compound	symmetry	system	method	result	measured
Sc3Ge6SbTe12	P-1	(10-1) surface	r²SCAN+rVV10	E_surf 0.39 J/m²	-
KAg3GaTa3O12	R-3	-	r2SCAN	volume 11.7 Å^3/atom	-
Mo9Pd2Pt	C2/m	-	PBEsol	incompressibility 266 GPa	-
sillenite bismuth silicon oxide	-	-	r2SCAN	formation enthalpy -1.47 eV/atom	-
Nb2GeB3	Cmcm	-	r2SCAN	incompressibility 224 GPa	-
LaMn2Ni3	Cmmm	(100)-oriented surface	r2SCAN	work function φ 3.28 eV	-
Li4Ge	I4/m	-	r²SCAN+rVV10	average surface energy of the equilibrium crystal shape 0.63 J/m²; surface area fraction of the dominant form on the equilibrium crystal shape 58 %; flatness of the equilibrium crystal shape 1.12; degree of elongation of the equilibrium particle shape 1; degree of sphericity of the equilibrium crystal habit 0.92; formation energy of a 5-nanometer particle -0.243 eV/atom	-
cubic perovskite barium manganite	-	-	HSE06	volume 11.7 Å^3/atom	BaMnO3 (P63/mmc): volume = 13.03 Å³/atom (diffraction)